Task: estimate the GGA-PBEsol result for a (100)-oriented surface of Pb5S2Se3 (I4/mmm, no. 139) (8.5 Å film).
Answer: surface energy 0.35 J/m2

Q: What does PBE0@PBE give for a sheet of AuBr (P42/ncm) (3 layers)?
A: The calculated smallest direct gap is 3.270 eV.

Q: What does PBEsol+D3 give for a (010)-oriented surface of orthorhombic caesium lead bromide (4.7 Å film)?
A: The calculated smallest direct gap is 3.882 eV.

Q: What does r²SCAN give for a (001)-oriented surface of lithium nickel dioxide (I41/amd, no. 141) (8.3 Å film) (remark: doubtful: it includes the strain energy of another functional's geometry)?
A: The surface energy is 1.59 J/m2.

Task: estimate the PBE+D3(BJ) result for a 2D slab of Hf2P3I3 (Pm, no. 6) (3 layers) (remark: doubtful: differences from other cells or methods may come from unequal k-meshes, smearings or other settings).
Answer: density of states within about 0.2 eV of the Fermi level 0.210 states/eV per atom

Task: estimate the r²SCAN result for a neutral Mg-on-Co antisite defect in MgCoGeO4 (Imma, no. 74) (28-atom cell).
Answer: calculated gap between filled and empty levels 1.457 eV

Task: estimate the r²SCAN result for a neutral As vacancy (site 3 of 4) in a sheet of As2S3 (20-atom cell).
Answer: calculated widest gap near the Fermi level 1.250 eV and calculated gap between filled and empty levels 0.000 eV

Q: What does r²SCAN give for a neutral V vacancy in MgV2O6 (C2/m) (27-atom cell)?
A: The net spin moment of the cell is 1 μB and the largest spin moment on one atom is 0.838 μB.

When AlAs (F-43m) is measured, the electron affinity is 3.5 eV (approximate value).
Task: estimate the GGA-PBE result for a (110)-oriented surface of cubic aluminium arsenide (14.1 Å film).
Answer: electron affinity 4.30 eV

Q: What does GGA-PBE give for ScZnAlO4 (R3m, no. 160) (remark: doubtful: it includes the strain energy of another functional's geometry)?
A: The formation energy is -2.79 eV/atom.

Q: What does r²SCAN give for a substitutional Te impurity at the Br site (site 3 of 3) in niobium(IV) bromide (C2/m, no. 12) (12.5% Te)?
A: The net spin moment of the cell is 1 μB and the largest spin moment on one atom is 0.417 μB.

Experimentally, SbSeI (Pnma) has a formation enthalpy of -77.31 kJ/mol (powder, 298 K, electromotive force).
Task: estimate the r2SCAN+rVV10 result for antimony selenide iodide (Pnma, no. 62) (remark: doubtful: it includes the strain energy of another functional's geometry).
Answer: formation energy -0.49 eV/atom